{"formula": "Ag2 Hg1 S2 Sn1 Te2", "sg": "Aem2", "xc": "HSE06 hybrid DFT", "calculated bandgap [eV]": 0.76}
{"formula": "Ge1 P4 S7", "sg": "P-3m1", "xc": "HSEsol", "calculated bandgap [eV]": 0.53}
{"formula": "Si2C3", "sg": "Imma", "case": "+0.8% biaxial strain in the (010) plane", "xc": "HSE06+D3(BJ)", "calculated bandgap [eV]": 0.00}
{"formula": "Al3 Au2 Hf1 Pt1 Zr2", "sg": "Amm2", "case": "-3% isotropic strain within the (001) plane", "xc": "DFT-LDA", "calculated bandgap [eV]": 0.00}
{"formula": "ScTi3Bi2P2", "sg": "P-6m2", "case": "P3m1 order with 28% unlike pairs", "xc": "HSE06 hybrid DFT", "calculated bandgap [eV]": 0.00}
{"formula": "LiAgScAlSe4", "sg": "C2", "xc": "PBE0", "calculated bandgap [eV]": 3.84}
{"formula": "Au5 Pb1 Zn4", "sg": "P4/mmm", "xc": "HSE06 hybrid DFT", "calculated bandgap [eV]": 0.00}
{"formula": "Al5B2P2As5", "sg": "R3m", "case": "+3% biaxial strain in the (0001) plane, other dimensions held", "xc": "vdW-DF-C09", "calculated bandgap [eV]": 0.37}
{"formula": "As2 Ca1 Cu2 Sr1", "sg": "P-3m1", "case": "uniaxially strained by +1.5% along [0001], zero transverse strain", "xc": "DFT-LDA", "calculated bandgap [eV]": 0.00}
{"formula": "ZrTe", "sg": "Fm-3m", "xc": "r2SCAN meta-GGA", "calculated bandgap [eV]": 0.00}
{"formula": "Cd1 In1 Li1 Se1 Te2", "sg": "P1", "case": "P1 ordering, 50% unlike pairs", "xc": "GW (G0W0@HSE06)", "calculated bandgap [eV]": 1.86}
{"formula": "Hg1 S1", "sg": "Pm-3m", "case": "in the PbS lattice", "xc": "DFT-LDA", "calculated bandgap [eV]": 0.00, "experimental value": "unstrained Hg1 S1 (α (trigonal)): band gap 2.0 eV"}
{"formula": "Co1 Cu10 Ru1", "sg": "Cm", "case": "Imm2-ordered", "xc": "HSEsol", "calculated bandgap [eV]": 0.00}
{"formula": "S3 Se2 Sn3 Te1", "sg": "P3m1", "case": "+1.6% isotropic strain within the (0001) plane", "xc": "HSE06+D3(BJ)", "calculated bandgap [eV]": 0.00}
{"formula": "monoclinic Cu2GeS3", "sg": "Cc", "xc": "DFT-LDA", "calculated bandgap [eV]": 0.21, "experimental value": "band gap 1.65 eV (powder, 295 K, quantum-efficiency edge)"}
{"formula": "Pt1 Se2 Te2 Ti1", "sg": "P3m1", "xc": "PBEsol+DMFT", "calculated bandgap [eV]": 0.00}